TiIr (P4/mmm), -0.8% uniaxial strain along [110]
functional: r²SCAN
density of states within about 0.2 eV of the Fermi level: 0.878 states/eV per atom
mean Fermi velocity: 4.530 10⁵ m/s
energy relative to the unstrained cell: 0.498 meV/atom
uniaxial stress, positive in tension: -1.496 GPa

tetragonal AgYLa₂ (I4/mmm, No. 139)
functional: PET-OMat-S (machine-learned potential)
bulk modulus: 34 GPa

tetragonal In₂K₃Br₅ (I4/mmm, No. 139)
functional: HSEsol
calculated band gap: 2.31 eV

monoclinic Sn₂CdNa₆ (C2/m, No. 12), biaxial ε_∥ = -3%, (100) plane
functional: GGA-PBEsol
density of states within about 0.2 eV of the Fermi level: 0.175 states/eV per atom
energy relative to the unstrained cell: 6.992 meV/atom
mean in-plane stress, positive in tension: -1.165 GPa

trigonal BiInCsH (P3m1, No. 156), biaxial ε_∥ = -2%, (0001) plane
functional: sX-LDA
remark: doubtful
calculated band gap: 0.23 eV

rhombohedral Zn₃S₂Se (R3m, No. 160)
functional: r²SCAN
mean electron effective mass: 0.17 electron masses

cubic GaCuC₄N₄ (P4̄3m, No. 215)
functional: GGA-PBEsol
calculated smallest direct gap: 3.323 eV

orthorhombic Hf₄C₃O (Cmmm, No. 65)
functional: r²SCAN
elastic Debye temperature: 534.2 K

monoclinic C₆H₂F₄O₂ (P2₁/c, No. 14), at 1.5 GPa
functional: r2SCAN+rVV10
remark: doubtful
hole mass (harmonic mean over directions): 5.894 m_e

rhombohedral Mn₂GaLiO₆ (R3, No. 146), NSP calculation
functional: r²SCAN
lattice constant a: 4.885 Å
lattice constant c: 12.90 Å
density: 5.279 g/cm³
mean distance to the nearest neighbour: 1.845 Å

CoCd2 (Fddd)
functional: GGA-PBEsol
volume: 17.1 Å³ per atom

rhombohedral AlGa₆P₆As (R3m, No. 160), at 3 GPa
functional: r²SCAN
volume: 20.0 Å³ per atom

monoclinic SnTa₂O₆ (C2/m, No. 12), biaxial ε_∥ = -2.4%, (001) plane
functional: DD-RSH-CAM
calculated band gap: 3.80 eV

rhombohedral Ni₃Ca₂As (R3̄m, No. 166)
functional: PBEsol+DMFT
largest lasting moment of a d shell in the paramagnet: 0.071 μB
largest instantaneous moment of a d shell: 0.940 μB
mass enhancement of the quasiparticles: 1.261

tetragonal CrHf₄N₄ (I4/m, No. 87), with the lattice vectors of Hf₄TiN₄
functional: PBEsol+DMFT
largest lasting moment of a d shell in the paramagnet: 1.046 μB
largest instantaneous moment of a d shell: 2.245 μB
mass enhancement of the quasiparticles: 1.947

triclinic CdSrGe₂As₄ (P1, No. 1)
functional: GGA-PBEsol
formation energy: -0.25 eV per atom

BaVO2H (P4/mmm)
functional: SCAN+rVV10
calculated band gap: 0.00 eV

hexagonal Li3Sb (P63/mmc), +2.4% biaxial strain in the (0001) plane
functional: PBE0@PBE
calculated smallest direct gap: 3.064 eV
observed: Li3Sb (Fm-3m): smallest direct gap = 3.1 eV (film, optical)

orthorhombic ZrNb₄B₆ (Cmmm, No. 65), with the lattice vectors of Nb₄VB₆
functional: MS0
density of states within about 0.4 eV of the Fermi level: 0.188 states/eV per atom

tetragonal CuV (P4/mmm, No. 123)
functional: PET-OMat-S (machine-learned potential)
formation energy: 0.12 eV per atom

orthorhombic CFN (Imm2, No. 44), at 2 GPa
functional: rVV10
volume: 13.4 Å³ per atom

MgPd4Cu4 (I4/mmm)
functional: PET-OMat-S (machine-learned potential)
remark: without LO-TO splitting
highest zone-center phonon frequency: 314 cm⁻¹

orthorhombic Cu₃NiRuCo₂ (Fmm2, No. 42), ordering with I4mm symmetry, 40% of pairs unlike
functional: vdW-DF2
net magnetic moment: 0.30 μB per atom

monoclinic Sn₂Ge₅Se₃Te₄ (Cm, No. 8), biaxial ε_∥ = +3%, (100) plane
functional: r²SCAN
longest distance from Ge to its first shell of neighbours: 3.746 Å